Q: What does PBEsol give for SnGeSSe (11-20) [No. 160] (8.0 Å film)?
A: The electron affinity χ is 3.98 eV.

Q: What does r2SCAN give for SnGe3 [No. 8]?
A: The DOS near EF (about ±0.4 eV) is 0.069 states/eV per atom.

Q: What does PBE give for NiFe (11-20) [No. 187] (8.8 Å film)?
A: The work function Φ is 4.26 eV.

Task: estimate the PBEsol result for the (11-20) surface of V2STe2 [P-6m2] (3.8 Å film).
Answer: magnetic moment 0.80 μ_B/atom

Measurements on bulk ZrTiO4 (alloy, Pbcn) find a band gap of 3.65 eV (diffuse reflectance at room temperature).
Task: estimate the PBE+U result for a (001) slab of ZrTiO4 (zirconium titanate) [No. 13] (5.1 Å film).
Answer: computed energy gap 3.15 eV

Task: estimate the PBEsol result for a neutral Hf vacancy defect in a sheet of HfSSe (36-atom cell, from the pure elements) (remark: doubtful: it includes the strain energy of another functional's geometry).
Answer: defect formation energy 7.60 eV

Q: What does r2SCAN give for a neutral W vacancy defect in hexagonal tungsten silicide (27-atom cell, W-rich)?
A: The defect formation energy is 2.22 eV.

Task: estimate the RPBE result for Cl substituting for Se in PdSe2 [Pa-3] (12.5% Cl).
Answer: DOS near EF (about ±0.4 eV) 0.545 states/eV per atom

Q: What does LDA give for MoGe2 [Pnma] (remark: doubtful: it includes the strain energy of another functional's geometry)?
A: The formation energy per atom is -0.25 eV per atom.

As measured, bulk Ta2O5 (Amm2) has a band gap of 4.0 eV (powder, diffuse reflectance).
Q: What does PBE0@PBE give for the (010) surface of Ta2O5 [Cmmm] (19.4 Å film)?
A: The computed smallest direct gap is 4.497 eV.

Task: estimate the SevenNet-l3i5 (machine-learned potential) result for Ga5N2PSbAs [No. 8].
Answer: compression modulus 64 GPa

Task: estimate the PBE result for the (11-20) surface of PbSnSTe [R3m] (6.6 Å film).
Answer: ionization potential 4.45 eV